At the r2SCAN+rVV10 level, H<sub>4</sub>PdO<sub>2</sub>I<sub>2</sub> (space group Pmna) (at 2.5 GPa) shows a lattice constant a of 8.500 Å, a lattice constant b of 4.219 Å, a lattice constant c of 7.698 Å, a density of 4.767 g/cm³ and a mean distance to the nearest neighbour of 1.406 Å.
At the r2SCAN meta-GGA level, monoclinic AgCNS shows a lattice constant a of 8.667 Å, a lattice constant b of 8.094 Å, a lattice constant c of 8.149 Å, a density of 3.866 g/cm³, a mean distance to the nearest neighbour of 1.525 Å and a β of the conventional cell of 94.01 °. Measurements on it find a = 8.774, b = 7.972, c = 8.182 Å (X-ray diffraction, on the paper's own axes) and a density of 3.746 g/cm³.
At the r2SCAN meta-GGA level, InSc<sub>2</sub>Se (space group P6<sub>3</sub>/mmc) shows a lattice constant a of 3.693 Å, a lattice constant c of 15.31 Å, a density of 5.211 g/cm³ and a mean distance to the nearest neighbour of 2.777 Å.
At the r2SCAN meta-GGA level, Ru4IrPtNi2Al8 (space group Fmm2, #42) shows a lattice constant a of 6.081 Å, a lattice constant b of 8.266 Å, a lattice constant c of 16.61 Å, a density of 8.950 g/cm³ and a mean distance to the nearest neighbour of 2.530 Å.
According to r2SCAN meta-GGA, Al4ZrTiO10 (space group Amm2) has a lattice constant a of 9.987 Å, a lattice constant b of 3.609 Å, a lattice constant c of 9.448 Å, a density of 3.970 g/cm³ and a mean distance to the nearest neighbour of 1.866 Å.
According to r2SCAN meta-GGA, Sn5TeSe4 (space group C2/m) (at 3 GPa) has a lattice constant a of 14.01 Å, a lattice constant b of 4.235 Å, a lattice constant c of 10.35 Å, a density of 6.436 g/cm³ and a mean distance to the nearest neighbour of 2.945 Å.
At the r2SCAN meta-GGA level, Pb2TiBiSe6 (space group R-3) (-1% biaxial strain in the (0001) plane) shows a lattice constant a of 7.251 Å, a lattice constant c of 18.67 Å, a density of 6.710 g/cm³, a mean distance to the nearest neighbour of 2.685 Å, a shortest distance from Ti to its first shell of neighbours of 2.562 Å and a longest distance from Ti to its first shell of neighbours of 2.562 Å.
At the r2SCAN meta-GGA level, AuY<sub>4</sub>AsSe<sub>2</sub> (space group P2/m) (uniaxial strain ∥ [010]: -1.6%) shows a lattice constant a of 7.164 Å, a lattice constant b of 3.991 Å, a lattice constant c of 7.245 Å, a density of 6.629 g/cm³, a mean distance to the nearest neighbour of 2.890 Å and a shortest distance from Au to its first shell of neighbours of 2.890 Å.
At the r2SCAN meta-GGA level, MnAl (space group Pm-3m) shows a lattice constant a of 3.026 Å, a density of 4.910 g/cm³, a mean distance to the nearest neighbour of 2.621 Å, a shortest distance from Mn to its first shell of neighbours of 2.621 Å and a longest distance from Mn to its first shell of neighbours of 2.621 Å. Experimentally, it has a = 2.98 Å (CsCl type). Experimentally, MnAl (τ (L1_0), P4/mmm) has a density of 5.2 g/cm³.
According to r2SCAN meta-GGA, Cu<sub>9</sub>Pd<sub>2</sub>Pt (space group P4/mmm) has a lattice constant a of 3.680 Å, a lattice constant c of 11.05 Å, a density of 10.88 g/cm³, a mean distance to the nearest neighbour of 2.601 Å, a shortest distance from Pd to its first shell of neighbours of 2.600 Å and a longest distance from Pd to its first shell of neighbours of 2.603 Å.
According to r2SCAN meta-GGA, InHg<sub>7</sub> (space group Fm-3m) has a lattice constant a of 9.485 Å, a density of 11.82 g/cm³ and a mean distance to the nearest neighbour of 3.353 Å.
At the r2SCAN meta-GGA level, Hg<sub>4</sub>CdSeTe<sub>4</sub> (space group Imm2) ((001) biaxial strain, ε = -3%) shows a lattice constant a of 4.456 Å, a lattice constant b of 22.25 Å, a lattice constant c of 6.743 Å, a density of 7.471 g/cm³, a mean distance to the nearest neighbour of 2.754 Å and a shortest distance from Cd to its first shell of neighbours of 2.672 Å.